First-principles data

* La3Ru2P2O4 in I4/mmm: DFT-r2SCAN shear modulus G 41 GPa, tensile modulus 104 GPa
* M-YTaO4 in C2/c: DFT-r2SCAN shear modulus G 77 GPa, tensile modulus 200 GPa [experiment: YTaO4 (P2/c): Young's modulus = 182 GPa (film, nanoindentation)]
* YGaAl<sub>2</sub> in P4/mmm: DFT-r2SCAN shear modulus G 60 GPa, tensile modulus 143 GPa
* ReBe3 in Pm-3m: DFT-PBEsol shear modulus G 81 GPa, tensile modulus 213 GPa
* SrGe<sub>3</sub>Si<sub>4</sub> in P-3m1: DFT-r2SCAN shear modulus G 55 GPa, tensile modulus 131 GPa
* Co<sub>2</sub>TaGa in Fm-3m: DFT-r2SCAN shear modulus G 107 GPa, tensile modulus 276 GPa
* NiPtO<sub>4</sub> in P4<sub>1</sub>22: r2SCAN+U shear modulus G 61 GPa, tensile modulus 155 GPa
* LaAlN<sub>2</sub> in P2<sub>1</sub>2<sub>1</sub>2<sub>1</sub>: DFT-PBEsol shear modulus G 57 GPa, tensile modulus 149 GPa
* Nb<sub>2</sub>Ga<sub>3</sub>Al<sub>5</sub>Si<sub>2</sub> in P321: DFT-PBEsol shear modulus G 92 GPa, tensile modulus 219 GPa
* CsCuTeS<sub>3</sub> in P2<sub>1</sub>3: r2SCAN+rVV10 shear modulus G 5 GPa, tensile modulus 13 GPa
* Ca4Ti2Ta3N9 in P-3m1: DFT-r2SCAN shear modulus G 159 GPa, tensile modulus 383 GPa
* CuGe2P3 in Cc: r2SCAN+rVV10 shear modulus G 59 GPa, tensile modulus 147 GPa